r2SCAN meta-GGA predicts that an As-for-S substitution (As_S) in antifluorite K₂S (1 of 8 replaced) has a net spin magnetisation per cell of 1 μB and a highest spin magnetic moment among all atomic sites of 0.349 μB.
PBE+D3(BJ) gives a sheet of rhombohedral Sb₂Se₃ (number of layers: 2) an EA of 4.9 eV. Experimentally, Sb2Se3 (Pnma) has an electron affinity of 4.15 eV.
GGA-PBE predicts that a Hg-for-Al substitution (Hg_Al) (next to 3 Ag, 6 Al and 3 Cu) in rhombohedral AgCu₂Al₂ [R3m] (1 of 14 replaced) has an a of 2.841 Å, a cell parameter along the c axis of 31.99 Å, an avg. dopant–NN distance (12 neighbors) of 2.866 Å and a volume change per atom of 1.404 %.
r2SCAN+rVV10 gives a neutral O interstitial in ZrMoSe4 [P-6m2] (24-atom cell) a largest atomic shift in the host crystal of 0.670 Å.
GGA-PBEsol gives trigonal ordered K₀.₅Na₁.₅TeO₃ [P-3] a one-third of the trace of the high-frequency dielectric tensor of 3.240, an orientationally averaged refractive index in the long-wavelength limit of 1.800 and a refractive index difference n_e − n_o of -0.110.
PBE+D3(BJ) predicts that a sheet of monoclinic ordered Sb₂Se₀.₅Te₂.₅ [P2/m] (number of layers: 2) has an EA of 4.3 eV.
optB88-vdW predicts that the β-Si₃N₄ (0001) surface (4.4 Å thick) has a calculated minimum vertical band gap of 1.334 eV. Experimentally, bulk Si3N4 (c (cubic), Fd-3m) has a band gap of 4.8 eV.
r2SCAN meta-GGA predicts that a neutral Te-on-Hf antisite in a sheet of Hf2ZrS4Te2 (36-atom cell) has an ionisation energy of 5.9 eV.
PBE+D3(BJ) predicts that a neutral vacancy on the Sn sublattice (V_Sn) (site 1 of 2) in orthorhombic ordered Sn₀.₇₅Ge₀.₂₅O₂ [Cmmm] (simulation box of 24 atoms) has a calculated largest energy gap near the Fermi level of 0.963 eV and a calculated highest occupied to lowest unoccupied eigenvalue gap of 0.000 eV.
GGA-PBE predicts that a neutral native S interstitial (Sᵢ) in orthorhombic Pb₃SSe₂ [Immm] (simulation box of 30 atoms) has a largest atomic shift in the host crystal of 0.996 Å.
r2SCAN meta-GGA gives neutral antisite Sn on the Ge sublattice (Sn_Ge) (next to 2 Ge and 2 Sn) in orthorhombic ordered Sn₀.₂₅Ge₀.₇₅ [Fmm2] (tin-rich, 32 atoms/cell) an E_f of 0.4 eV.
GGA-PBE gives the phenacite-type Ge₃N₄ (0001) surface (6.2 Å thick) an EA of 5.1 eV.
PBE0@PBE predicts that the (0001) surface of α-quartz SiO2 [P3121] (9.1 Å film) has a calculated minimum vertical band gap of 6.453 eV. In the lab, bulk SiO2 (P42/mnm) shows an optical gap of 8.75 eV (single crystal, 290 K, optical absorption threshold).
GGA-PBEsol gives the trigonal Ru₃Co₂NiAl₆ (10-10) surface [P-3m1] (10.7 Å thick) a workfunction of 4.6 eV.
PBEsol+D3 gives a neutral H vacancy in rock-salt RbH [Fm-3m] (32-atom cell) a net spin magnetisation per cell of 1 μB and a highest spin magnetic moment among all atomic sites of 0.130 μB.
DFT-LDA gives In4Te2SeS [Cm] (remark: doubtful: it includes the strain energy of another functional's geometry) a ΔE_f of -0.4 eV atom⁻¹.
MACE-MPA-0+D3(BJ) (machine-learned potential) gives a Sn-for-In substitution (Sn_In) in β-InSe (1 of 16 replaced) a substitution energy E_sub of 0.3 eV.
GGA-PBEsol gives the (010) surface of HfTiNbN3 [Imm2] (4.4 Å film) an electronic density of states near the Fermi level (within about 0.2 eV) of 0.508 states/eV per atom.
GGA-PBE predicts that a neutral vacancy on the Na sublattice (V_Na) (site 2 of 3) in monoclinic Na₅ReO₆ [C2/m] (simulation box of 36 atoms) has a net spin magnetisation per cell of 1 μB and a highest spin magnetic moment among all atomic sites of 0.336 μB.
MACE-MPA-0 (machine-learned potential) predicts that Ga substituting for Zn in HgZnS2 [P3m1] (1 in 9) has a substitution energy E_sub of 0.4 eV.
r2SCAN meta-GGA gives Fe substituting for Cr in CrCo2Si [Fm-3m] (1 in 8) an a of 5.590 Å, an avg. dopant–NN distance (8 neighbors) of 2.398 Å and a volume change per atom of 0.055 %.
GGA-PBEsol predicts that a neutral vacancy on the Se sublattice (V_Se) (site 1 of 2) in a sheet of As₂Se₃ (simulation box of 30 atoms) has an EA of 3.9 eV.
DFT-LDA predicts that a Cd-for-Cu substitution (Cd_Cu) (next to 8 Al and 3 Co) in trigonal CoNiCu₂Al₆ [P3m1] (1 of 6 replaced) (remark: doubtful: it includes the strain energy of another functional's geometry) has a substitution energy E_sub of 1.3 eV.
GGA-PBE gives the monoclinic ordered In₀.₂Ga₀.₄Al₀.₄As (010) surface [Cm] (4.1 Å thick) a calculated electronic band gap of 1.7 eV.